| crystal | symmetry | case | functional | mean atomic volume [Å3/atom] | experiment |
|---|---|---|---|---|---|
| W | Pm-3n | +2% uniaxial strain along [111] | PBEsol | 16.0 | unstrained W (Pm-3n): volume 16.42 Å³/atom (diffraction) |